Simulation summary

## NaLiCl2 (P4/mmm), -3% biaxial strain in the (001) plane
GGA-PBE results
strain normal to the (001) plane: 1.943 %

## Ga4AlP4As (Imm2), +0.8% biaxial strain in the (001) plane
GGA-PBEsol results
mean electron mass: 0.31 m_e

## PbFCl-type PbFI
GGA-PBEsol results
volume: 26 Å³/atom
lab value: volume 26.33 Å³/atom (293 K, diffraction)

## Mg3ZnO4 (R-3m, rhombohedral)
revPBE results
calculated smallest direct gap: 3.510 eV

## tungsten telluride, 2D form
SCAN results
lowest optical phonon at the zone centre (negative if imaginary): 124.8 cm⁻¹

## cuprous telluride (Fm-3m, cubic), 9 GPa
GGA-PBE results
lowest optical phonon at the zone centre (negative if imaginary): 125.0 cm⁻¹

## NiMo (Pm-3m, cubic), using the NiFe cell parameters
PW91 results
net moment: 0.0 μB/atom

## zinc-blende GaP (F-43m), -3% biaxial strain in the (001) plane, other dimensions held
GGA-PBE results
calculated smallest direct gap: 2.023 eV
lab value: unstrained GaP (zincblende, F-43m): smallest direct gap 2.78 eV (300 K, at zone centre)

## Mg5Zn3S7Se (P3m1)
PET-OMat-S (machine-learned potential) results
energy of formation: -1.2 eV/atom

## Mn3Fe3GaGe (P4mm, tetragonal), +0.75% isotropic strain within the (001) plane
GGA-PBEsol results
calculated band gap: 0.0 eV

## Al5B2As7 (R3m, rhombohedral)
PET-OMAD-S (machine-learned potential) results
volume: 20 Å³/atom

## KNa3MnO4 (P-1)
PBE+U results
largest spin moment on one atom: 3.110 μB

## ZnCdRh4O8 (F-43m, cubic)
GGA-PBEsol results
volume: 12 Å³/atom

## PtPd2NiSi4 (Pm, monoclinic)
GGA-PBE results
density of states within about 0.2 eV of the Fermi level: 0.262 states/eV per atom

## Ga2Al2SnO8 (C2/m)
SevenNet-0 (machine-learned potential) results
energy of formation: -2.3 eV/atom

## barium digermanate (P-1, triclinic)
r²SCAN results
volume: 12 Å³/atom

## GaInAl2O6 (P-3m1, trigonal)
MACE-MPA-0 (machine-learned potential) results
shear modulus (Hill average): 89.24 GPa
Young's modulus (Hill average): 231.1 GPa
elastic constant C11: 288.9 GPa
elastic constant C12: 158.5 GPa
elastic constant C13: 119.0 GPa
elastic constant C33: 318.4 GPa

## Hf4Zr4C3N5 (Cm, monoclinic), applied [100]–[010] shear of +1.8%
vdW-DF-C09 results
density of states within about 0.4 eV of the Fermi level: 0.261 states/eV per atom
energy relative to the unstrained cell: 2.602 meV/atom
shear stress: 3.859 GPa

## Li2Mg2CS (P4mm, tetragonal)
WC results
calculated smallest direct gap: 1.188 eV

## Nb (Fm-3m)
GGA-PBEsol results
volume: 18 Å³/atom
lab value: Nb (Im-3m): volume 18.07 Å³/atom (diffraction)

## zinc-blende FeN (F-43m), +1.2% biaxial strain in the (001) plane
PET-MAD-S 1.6 (machine-learned potential) results
volume: 9 Å³/atom
lab value: unstrained FeN (F-43m): volume 9.99 Å³/atom (diffraction)

## ZrTi3Si4 (Pmm2, orthorhombic)
PET-OMat-S (machine-learned potential) results
lowest optical phonon at the zone centre (negative if imaginary): 60.96 cm⁻¹

## SnBi2Te4, 2D form
HSE03 results
calculated smallest direct gap: 1.083 eV

## strontium manganese trioxide (Pm-3m, cubic), 4.5 GPa
r²SCAN results
shear modulus (Hill average): 140.4 GPa
Young's modulus (Hill average): 343.5 GPa
elastic constant C11: 396.9 GPa
elastic constant C12: 112.0 GPa
elastic constant C44: 139.1 GPa
largest spin moment on one atom: 2.412 μB
lab value: SrMnO3 (Pm-3m) at ambient pressure: ordered moment 2.6 μB (for Mn, 77 K, neutron diffraction)